First-principles data

[HSE06] zinc(II) oxide, Sn_Zn-Sn_Zn (remark: Sn_Zn–Sn_Zn(+4) may not be converged): metastable transition level above valence band (+4/+3) = 1.53 eV, metastable transition level below conduction band (+4/+3) = 1.00 eV
[r2SCAN] strontium gallium silicide Sr₂GaSi₃ in Pmm2, no. 25, (001) slab, Ga termination above Si: work function = 5.11 eV
[HSE06] diamond cubic Si in Fd-3m, Al on Si's site next to interstitial F: net spin moment (charge 0) = 0 μB
[r2SCAN with HSE06 band edges] zinc gold fluoride ZnAu₂F₈ in P2₁/c, no. 14, point defect S_F, site 4e at 0.44 0.7 0.28: emission width at 300 K (hole capture at charge -1) = 0.54 eV
[r2SCAN with HSE06 band edges] indium molybdenum oxide In₆MoO₁₂ in R3̄, no. 148, point defect Inᵢ (remark: further charges may be stable): unpaired electrons (charge +3) = 0.00, unpaired electrons (charge +2) = 1
[r2SCAN] AlCuTeSe (101) in I2₁2₁2₁, no. 24, Se termination above Al, from the bulk band edges: ionization energy = 5.38 eV
[HSE06] mercury cadmium telluride HgCd₃Te₄ in P4̄m2, no. 115, point defect Te_Cd, site 2f at 0.5 0.5 0.25: transition level above valence band (+2/+1) = 0.26 eV, transition level below conduction band (+2/+1) = 0.86 eV, transition level above valence band (+1/0) = 0.32 eV, transition level below conduction band (+1/0) = 0.79 eV, transition level above valence band (0/-2) = 1.10 eV, transition level below conduction band (0/-2) = 0.01 eV
[r2SCAN] Ge₃Se₄ (100) in C2/m, no. 12, Ge termination above 2 Se and, on the other side, 2 Se termination above Ge: mean surface energy = 0.11 J/m², mean tensile surface stress averaged over directions = 1.0 N/m
[r2SCAN] P3-type VNaS₂ (011̄5), VS₂ termination above Na: work function = 4.54 eV
[r2SCAN] gallium aluminum oxide GaAl₃O₆ in P1̄, no. 2, (001) slab, Al₂O₄ termination above GaAl, from the bulk band edges: electron affinity = 2.35 eV
[r2SCAN] titanium (111) in Fmmm, no. 69, Ti termination above Ti: moment within spheres of topmost atoms (Ti) = 0.85 μB
[r2SCAN+rVV10] Zn₃Te₂Se (010) in Cc, no. 9, Zn₂TeSe termination above Zn: outer atoms move out from slab middle (Te) = 0.25 Å, outer atoms move out from slab middle (Zn) = -0.52 Å, outer atoms move out from slab middle (Se) = 0.11 Å
[HSE06] aluminum nitride, Nᵢ-O_N: binding energy (positive if they attract) (O_N(+1) + N_i(-1) → O_N–N_i(0)) = 1.26 eV
[r2SCAN+rVV10 with HSE06 band edges] Cd₄TeSeS₂ in I4̄2m, no. 121, point defect V_S (remark: further charges may be stable): transition level above valence band (+2/0) = 1.00 eV, transition level below conduction band (+2/0) = 0.59 eV
[r2SCAN+rVV10] thallium thulium selenide TlTmSe₂ in R3̄m, no. 166, (0001) slab, a half layer of Tl termination above Se: outer atoms move out from slab middle (Tl) = -0.39 Å
[r2SCAN+U] CrB₂F₈ (101̄) in C2/c, no. 15, F termination above F and B: moment within spheres of topmost atoms (Cr) = 3.15 μB
[r2SCAN+rVV10 with HSE06 band edges] Ga₃Cu₃Te₄Se₂ in C2, no. 5, point defect Si_Ga, site 4c at 0.12 1.0 0.86: transition level above valence band (+1/0) = 1.18 eV, transition level below conduction band (+1/0) = 0.13 eV
[r2SCAN] tetragonal ZnNi: formation energy = -0.25 eV per atom
[r2SCAN] hexagonal gallium sesquisulfide: volume = 22.0 Å³ per atom; vs lab value: Ga2S3 (Cc): volume = 21.34 Å³/atom (294 K, diffraction)
[r2SCAN+rVV10] C₆H₂Cl₃OTl (101̄) in C2/c, no. 15, H termination above Cl, from the bulk band edges: electron affinity = 2.44 eV
[r2SCAN] barium platinum oxide Ba₃Pt₂O₇ in Cc, no. 9, (130) slab, Ba (out of Ba₆O) termination above Ba: work function = 2.12 eV
[HSE06] langasite-type SnGa₅La₃O₁₄, point defect V_Sn (remark: By its imaginary polar vibration the perfect crystal would distort at 0 K, and these numbers are for the undistorted form): transition level above valence band (+1/0) = 1.19 eV, transition level below conduction band (+1/0) = 3.99 eV, transition level above valence band (0/-1) = 1.80 eV, transition level below conduction band (0/-1) = 3.38 eV
[r2SCAN+rVV10 with HSE06 band edges] Tl₂SiS₃ in P1̄, no. 2, point defect V_Si: transition level above valence band (-2/-4) = 1.65 eV, transition level below conduction band (-2/-4) = 0.99 eV
[r2SCAN+rVV10] Ba5Sb2OSe in P4/mmm, (001) surface, ending in Ba over Sb, from the bulk band edges: electron affinity = 2.30 eV